According to PBEsol, Li3N (lithium nitride) (space group P6/mmm) (ε_biax = -1.2% in the (0001) plane) has a static εr of 10.7. Measurements on unstrained Li3N (P6/mmm) find a static permittivity of 6 (along c, infrared reflectivity).
At the PBEsol level, ScAgMo2O8 (space group P-3m1) shows a static εr of 11.1.
According to PBEsol, SrH4O2Br2 (space group C2/m) has a static εr of 4.4.
At the PBEsol level, cubic double perovskite Ba2UZnO6 (ε_biax = +4.5% in the (001) plane) (remark: doubtful: two programs disagree under PBEsol) shows a static εr of 85.4.
According to PBEsol, CsNbCl6 (cesium niobium chloride) (space group F-43m) has a static εr of 5.4.
At the PBEsol level, LuZn2SbO6 (space group R3) shows a static εr of 19.1.
According to r²SCAN+D3(BJ), LaAsO3 (space group R3m) (remark: doubtful: it relaxed to a cell whose proportions differ from the given one's by over 8%) has a static εr of 8.3.
According to PBEsol, Ga2Al2AsSb3 (space group C2) (remark: doubtful) has a static εr of 16.5.
According to PBEsol, Cs2AgBiBr6 double perovskite has a static εr of 15.0.
According to PBEsol, AgNCO (space group R3m) (on the lattice of NaNCO) has a static εr of 6.5.
At the PBEsol level, 6H-Ba4Ta2O9 (space group P63/m) (+1.2% uniaxial deformation along [1-100]) shows a static εr of 18.3.
According to PBEsol, KIrSe2 (space group P-3m1) (remark: doubtful) has a static εr of 12.0.
At the r²SCAN level, BaMg2Si2O7 (space group C2/c) (-1% uniaxial deformation along [100]) shows a static εr of 9.2.
At the PBEsol level, CdGeO3 (space group R-3c) (5 GPa) shows a static εr of 33.6.
According to PBEsol, Cs2UO2Cl4 (space group C2/m) (ε_biax = +1.5% in the (010) plane) has a static εr of 7.4.
According to PBEsol, ScPbIO6 (space group P312) has a static εr of 18.3.